r2SCAN+rVV10 gives orthorhombic Re2P (Pnma) an orientation-averaged shear modulus G of 201 GPa, a polycrystalline Young's modulus E of 500 GPa, an effective isotropic Poisson ratio of 0.243, an elastic stiffness coefficient c11 of 686 GPa, an elastic stiffness coefficient c12 of 219 GPa and an elastic stiffness coefficient c13 of 208 GPa.

RPBE predicts that cubic zinc telluride (F-43m) has an orientation-averaged shear modulus G of 21.3 GPa, a polycrystalline Young's modulus E of 53.7 GPa, an effective isotropic Poisson ratio of 0.264, an elastic stiffness coefficient c11 of 57.0 GPa, an elastic stiffness coefficient c12 of 28.3 GPa and an elastic stiffness coefficient c13 of 28.3 GPa. In the lab, ZnTe (F-43m) shows a shear modulus of 23 GPa (polycrystal, 298 K), a Young's modulus of 61.3 GPa (bulk sample, nanoindentation), a Poisson's ratio of 0.3 (isotropic average of measured elastic constants), a C11 of 71.3 GPa (300 K) and a C12 of 40.8 GPa (zincblende, 298 K).

DFT (PBEsol) gives B1 chromium nitride an orientation-averaged shear modulus G of 152 GPa, a polycrystalline Young's modulus E of 387 GPa and an effective isotropic Poisson ratio of 0.268. Experimentally, it has a Young's modulus of 400 GPa (298 K). Experimentally, CrN (Fm-3m) has a Poisson's ratio of 0.22 (film).

HSE06 hybrid DFT gives monoclinic BeAlSiO4(OH) (P2_1/c) an orientation-averaged shear modulus G of 99.8 GPa, a polycrystalline Young's modulus E of 247 GPa, an effective isotropic Poisson ratio of 0.238, an elastic stiffness coefficient c11 of 292 GPa, an elastic stiffness coefficient c12 of 86.3 GPa and an elastic stiffness coefficient c13 of 104 GPa.